r2SCAN+D3(BJ) run on Cu4ZnAl [C2/m] finished: electronic density of states near the Fermi level (within about 0.2 eV) = 0.252 states/eV per atom
MVS run on Sr6ZrO8 [Fm-3m], P substituting for O (6-fold site), 6.25% P finished: net μ_spin per cell = 0.990 μB, highest spin magnetic moment among all atomic sites = 0.325 μB
LDA+U run on MgNd2Ni2 [P4/mbm], (100) face, 3.7-Å-thick slab finished: WF = 2.73 eV
PBEsol run on YAg2Al [Fm-3m], (110) face, 4.8-Å-thick slab finished: electronic density of states near the Fermi level (within about 0.2 eV) = 0.514 states/eV per atom
PBEsol run on Mo3Ag [Cmmm], neutral vacant Ag site, Mo-rich environment, 36 atoms per supercell finished: ΔEf = 2.18 eV
r2SCAN run on Ta3Al2C [P4132], Si-on-Al substitution, sublattice concentration 1/8 (remark: doubtful) finished: ΔE_sub = 0.36 eV
HISS+SOC run on Al5P2As3 [C2], (100) face, 17.7-Å-thick slab finished: ionization potential (IP) = 5.54 eV
sX-LDA run on NaCd4P3 [R-3m], (11-20) face, 4.3-Å-thick slab finished: calculated minimum direct energy gap = 0.900 eV
r2SCAN+D3(BJ) run on Ta2S [P4/nmm] finished: average volume per atom = 16.7 Å³/atom [expt.: Ta2S (Pbcm): volume = 17.35 Å³/atom (diffraction)]
N12 run on Pt2ZnSi2 [C2/m], (110) surface, 16.5 Å film finished: electronic density of states near the Fermi level (within about 0.2 eV) = 0.282 states/eV per atom
r2SCAN run on W7Ni6 [R-3m], (10-11) face, 8.1-Å-thick slab finished: avg. NN distance rNN = 2.465 Å, z_max − z_min of the slab's atomic positions = 7.482 Å, shortest interatomic distance d_min = 2.286 Å
MVS run on MgSc2Pd3 [P4/mmm] finished: electronic density of states near the Fermi level (within about 0.2 eV) = 0.519 states/eV per atom
r2SCAN run on NaHF2 [Pnnm] finished: average volume per atom = 10.7 Å³/atom [expt.: NaHF2 (R-3m): volume = 11.98 Å³/atom (diffraction)]
HSE06 run on MgSnF6 [R-3], (11-20) face, 8.0-Å-thick slab finished: E_vac − E_CBM = 3.98 eV
LDA run on TaNbAgS4 [P3m1] finished: electronic density of states near the Fermi level (within about 0.2 eV) = 0.423 states/eV per atom
r2SCAN run on AuAgIn [I4mm], (110) face, 9.0-Å-thick slab finished: WF = 4.31 eV
PBEsol+DMFT run on Mn4Cr3Ru [Pmmm] finished: calculated Eg = 0.00 eV
PET-MAD-S 1.6 (machine-learned potential) run on W2PtPd3 [Pmm2], (110) face, 6.8-Å-thick slab finished: surface energy σ = 2.19 J m-2
HSE06 run on TaIr2Cu [I4/mmm], (100) face, 5.9-Å-thick slab (remark: doubtful: it includes the strain energy of another functional's geometry) finished: surface energy σ = 3.06 J m-2
PET-OMat-S (machine-learned potential) run on Sc2CdS4 thiospinel finished: average volume per atom = 22.7 Å³/atom
HSE06+D3(BJ) run on Zr2TiS6 [P-3m1], neutral vacant Ti site, 36 atoms/cell (remark: doubtful) finished: net μ_spin per cell = 0.500 μB, highest spin magnetic moment among all atomic sites = 0.080 μB
r2SCAN run on CsGaP [Immm] finished: a = 3.845 Å, b-axis length = 9.643 Å, c lattice constant = 10.72 Å
r2SCAN+SOC run on Zr3TiAs4 [P3m1] (remark: doubtful: it includes the strain energy of another functional's geometry) finished: formation energy from the elements = -1.27 eV/atom
BEEF-vdW run on FeSi2 [P4/mmm], Pt substituting for Si, 6.25% Pt finished: electronic density of states near the Fermi level (within about 0.4 eV) = 0.390 states/eV per atom
r2SCAN+rVV10 run on CaAlSiH [P3m1], (11-20) face, 4.1-Å-thick slab finished: E_vac − E_CBM = 3.49 eV
r2SCAN run on BiSeBr, neutral Bi on the Br site in a sheet, 36 atoms/cell finished: net μ_spin per cell = 2 μB
PBEsol run on CsRbBr2F2 [I4mm], (100) face, 10.4-Å-thick slab finished: calculated minimum direct energy gap = 2.019 eV
LDA+U run on Mg5VO6 [C2/m], (010) face, 4.5-Å-thick slab (remark: doubtful) finished: WF = 2.51 eV
r2SCAN run on Co6PdNi [P3m1], (11-20) face, 3.8-Å-thick slab finished: magnetic moment per atom = 1.66 Bohr magnetons per atom
GAM run on ScTi2PtN [I4/mcm], (100) surface, 11.4 Å film finished: calculated Eg = 0.00 eV
HSE06 run on Al3GaN3P [Pm] finished: calculated Eg = 1.34 eV
MVS run on AgAlSSe [I212121], P-on-Se substitution, sublattice concentration 1/8 finished: net μ_spin per cell = 1.033 μB, highest spin magnetic moment among all atomic sites = 0.240 μB